Simulation summary

PBE predicts that Cs<sub>4</sub>BiTaF<sub>12</sub> (P-3m1, #164) has a length of lattice vector a of 6.718 Å, a ρ of 4.482 g/cm3, a mean nearest-neighbour (NN) spacing of 2.304 Å, a minimum first-shell distance around Cs of 2.874 Å and a longest Cs–neighbour distance in the first coordination sphere of 3.360 Å.

PBEsol gives Al5C3N (P63/mmc) (-1% uniaxial strain along [0001]) a length of lattice vector a of 3.337 Å, a unit-cell parameter c of 20.62 Å, a ρ of 3.088 g/cm3, a mean nearest-neighbour (NN) spacing of 1.951 Å, a minimum first-shell distance around N of 1.927 Å and a longest N–neighbour distance in the first coordination sphere of 1.983 Å. As measured, unstrained Al5C3N (P63mc) has a density of 3.039 g/cm³ (X-ray density, X-ray diffraction).

PBE predicts that CoNiSi4 (P4/mmm) (-2% uniaxial strain along [001]) has a length of lattice vector a of 3.836 Å, a unit-cell parameter c of 5.278 Å, a ρ of 4.918 g/cm3, a mean nearest-neighbour (NN) spacing of 2.320 Å, a minimum first-shell distance around Si of 2.317 Å and a longest Si–neighbour distance in the first coordination sphere of 2.712 Å.

PBE predicts that Fe<sub>2</sub>PtNi (P2/m, #10) (-0.75% biaxial strain in the (001) plane) has a length of lattice vector a of 4.433 Å, a length of lattice vector b of 2.643 Å, a unit-cell parameter c of 4.540 Å, a ρ of 12.01 g/cm3, a mean nearest-neighbour (NN) spacing of 2.580 Å and a minimum first-shell distance around Fe of 2.580 Å.

PBEsol gives HfZr2N3 (Cmcm) (-1% biaxial strain in the (001) plane) a length of lattice vector a of 4.489 Å, a length of lattice vector b of 13.46 Å, a unit-cell parameter c of 4.554 Å, a ρ of 9.726 g/cm3, a mean nearest-neighbour (NN) spacing of 2.226 Å and a minimum first-shell distance around N of 2.203 Å.

rev-vdW-DF2 predicts that GeF<sub>2</sub> (P2<sub>1</sub>2<sub>1</sub>2<sub>1</sub>, #19) has a length of lattice vector a of 4.578 Å, a length of lattice vector b of 5.205 Å, a unit-cell parameter c of 7.946 Å, a ρ of 3.881 g/cm3, a mean nearest-neighbour (NN) spacing of 1.907 Å and a minimum first-shell distance around F of 1.901 Å. When it is measured, a = 4.682, b = 5.158, c = 8.312 Å (diffraction, on the paper's own axes) and the density is 3.64 g/cm³ (orthorhombic, 298 K).

PBEsol gives ZrRuSi (P-62m, #189) a length of lattice vector a of 6.646 Å, a unit-cell parameter c of 3.668 Å, a ρ of 7.824 g/cm3, a mean nearest-neighbour (NN) spacing of 2.563 Å, a minimum first-shell distance around Zr of 2.714 Å and a longest Zr–neighbour distance in the first coordination sphere of 3.020 Å. Experimentally, it has a = 6.684, c = 3.672 Å (diffraction).

PBE gives ZnSiPAs (R3m, #160) (-3% biaxial strain in the (0001) plane) a length of lattice vector a of 3.786 Å, a unit-cell parameter c of 19.42 Å, a ρ of 4.119 g/cm3, a mean nearest-neighbour (NN) spacing of 2.330 Å, a minimum first-shell distance around As of 2.301 Å and a longest As–neighbour distance in the first coordination sphere of 2.353 Å.

PBEsol gives MoCr<sub>2</sub>Si<sub>6</sub> (C222, #21) (-0.5% biaxial strain in the (010) plane) a length of lattice vector a of 4.449 Å, a length of lattice vector b of 7.720 Å, a unit-cell parameter c of 6.373 Å, a ρ of 5.589 g/cm3, a mean nearest-neighbour (NN) spacing of 2.459 Å and a minimum first-shell distance around Cr of 2.437 Å.

r2SCAN predicts that 10H-ZnS (P63mc) (-0.8% biaxial strain in the (0001) plane) has a length of lattice vector a of 3.778 Å, a unit-cell parameter c of 31.27 Å, a ρ of 4.184 g/cm3, a mean nearest-neighbour (NN) spacing of 2.323 Å, a minimum first-shell distance around S of 2.322 Å and a longest S–neighbour distance in the first coordination sphere of 2.334 Å. In the lab, unstrained ZnS (phase not stated) shows a density of 4.05 g/cm³. In the lab, unstrained ZnS (wurtzite 10H, P63mc) shows a = 3.824, c = 31.2 Å.

r2SCAN predicts that TaNb<sub>2</sub>VO<sub>10</sub> (Pm, #6) has a length of lattice vector a of 5.389 Å, a length of lattice vector b of 3.479 Å, a unit-cell parameter c of 12.15 Å, a ρ of 4.212 g/cm3, a mean nearest-neighbour (NN) spacing of 1.811 Å and a ∠(a, c) of the conventional cell of 91.13 degrees.

PBEsol predicts that Ti<sub>6</sub>AlSiC<sub>4</sub> (P-6m2, #187) (-2.25% biaxial strain in the (0001) plane) has a length of lattice vector a of 2.980 Å, a unit-cell parameter c of 18.25 Å, a ρ of 4.618 g/cm3, a mean nearest-neighbour (NN) spacing of 2.183 Å, a minimum first-shell distance around Al of 2.860 Å and a longest Al–neighbour distance in the first coordination sphere of 2.980 Å. Experiment gives unstrained Ti3Si0.5Al0.5C2 (alloy, P63/mmc) a density of 4.35 g/cm³ (polycrystal, 298 K).

PBE+D3(BJ) gives Pt5SSe5Te4 (P3m1) a length of lattice vector a of 3.876 Å, a unit-cell parameter c of 24.35 Å, a ρ of 10.02 g/cm3, a mean nearest-neighbour (NN) spacing of 2.579 Å, a minimum first-shell distance around Pt of 2.514 Å and a longest Pt–neighbour distance in the first coordination sphere of 2.640 Å.

r2SCAN gives InAl<sub>2</sub>Sb<sub>3</sub> (P1, #1) (+1.5% uniaxial strain along [001]) a length of lattice vector a of 4.440 Å, a length of lattice vector b of 7.828 Å, a unit-cell parameter c of 11.78 Å, a ρ of 4.694 g/cm3, a mean nearest-neighbour (NN) spacing of 2.700 Å and a minimum first-shell distance around Sb of 2.648 Å.

PBE+D3(BJ) predicts that Sb<sub>2</sub>SSeI<sub>2</sub> (Pmn2<sub>1</sub>, #31) (+1.2% uniaxial strain along [010]) has a length of lattice vector a of 4.077 Å, a length of lattice vector b of 8.653 Å, a unit-cell parameter c of 10.22 Å, a ρ of 5.607 g/cm3, a mean nearest-neighbour (NN) spacing of 2.763 Å and a minimum first-shell distance around S of 2.506 Å.

PBE predicts that empressite (AgTe) (-3.6% biaxial strain in the (001) plane) has a length of lattice vector a of 19.38 Å, a length of lattice vector b of 8.672 Å, a unit-cell parameter c of 5.085 Å, a ρ of 7.321 g/cm3, a mean nearest-neighbour (NN) spacing of 2.808 Å and a minimum first-shell distance around Te of 2.775 Å. Measurements on AgTe (Pnma) find a = 20.1, b = 8.882, c = 4.614 Å (diffraction, on the paper's own axes). Measurements on unstrained AgTe (empressite, Pnma) find a density of 7.51 g/cm³ (298 K).

PBEsol predicts that GeSi<sub>2</sub>N<sub>4</sub> (Pm, #6) (+3% uniaxial strain along [100]) has a length of lattice vector a of 7.991 Å, a length of lattice vector b of 2.958 Å, a unit-cell parameter c of 7.743 Å, a ρ of 3.906 g/cm3, a mean nearest-neighbour (NN) spacing of 1.761 Å and a minimum first-shell distance around Ge of 1.801 Å.

PBEsol gives a two-dimensional crystal of FePS<sub>3</sub> a length of lattice vector a of 5.808 Å, a mean nearest-neighbour (NN) spacing of 2.126 Å and a thickness between the outermost atoms of 3.099 Å.

PBEsol gives PdNi<sub>3</sub>Sn<sub>2</sub>Si<sub>2</sub> (Pm, #6) (-1% biaxial strain in the (001) plane) a length of lattice vector a of 5.219 Å, a length of lattice vector b of 3.591 Å, a unit-cell parameter c of 6.382 Å, a ρ of 7.999 g/cm3, a mean nearest-neighbour (NN) spacing of 2.356 Å and a minimum first-shell distance around Si of 2.250 Å.

PBE+D3(BJ) predicts that SnSeTe (P6<sub>3</sub>mc, #186) (at 0.5 GPa) has a length of lattice vector a of 3.959 Å, a unit-cell parameter c of 11.91 Å, a ρ of 6.686 g/cm3, a mean nearest-neighbour (NN) spacing of 2.915 Å, a minimum first-shell distance around Se of 2.870 Å and a longest Se–neighbour distance in the first coordination sphere of 3.219 Å.

r2SCAN predicts that Hf<sub>2</sub>NbTi<sub>5</sub>Si<sub>8</sub> (Pmm2, #25) (-2.4% biaxial strain in the (010) plane) has a length of lattice vector a of 3.545 Å, a length of lattice vector b of 7.655 Å, a unit-cell parameter c of 8.980 Å, a ρ of 6.227 g/cm3, a mean nearest-neighbour (NN) spacing of 2.599 Å and a minimum first-shell distance around Nb of 2.651 Å.

PBEsol predicts that CrMoCN (P3m1) (+1% biaxial strain in the (0001) plane) has a length of lattice vector a of 3.003 Å, a unit-cell parameter c of 5.630 Å, a ρ of 6.570 g/cm3, a mean nearest-neighbour (NN) spacing of 1.869 Å, a minimum first-shell distance around Cr of 1.810 Å and a longest Cr–neighbour distance in the first coordination sphere of 1.890 Å.

PBE gives EuNi2Ge2 (I4/mmm) (-0.5% uniaxial strain along [110]) a length of lattice vector a of 4.128 Å, a unit-cell parameter c of 10.08 Å, a ρ of 8.020 g/cm3, a mean nearest-neighbour (NN) spacing of 2.542 Å, a minimum first-shell distance around Eu of 3.204 Å and a longest Eu–neighbour distance in the first coordination sphere of 3.257 Å. When unstrained EuNi2Ge2 (CeAl2Ga2 type, I4/mmm) is measured, a = 4.133, c = 10.126 Å.

PBEsol predicts that BeO (P42/mnm) (+2% biaxial strain in the (001) plane) has a length of lattice vector a of 4.706 Å, a unit-cell parameter c of 2.666 Å, a ρ of 2.814 g/cm3, a mean nearest-neighbour (NN) spacing of 1.627 Å, a minimum first-shell distance around O of 1.627 Å and a longest O–neighbour distance in the first coordination sphere of 1.695 Å. Experimentally, unstrained BeO (beta, tetragonal, P42/mnm) has a density of 2.69 g/cm³. Experimentally, unstrained BeO (β, P42/mnm) has a = 4.75, c = 2.74 Å.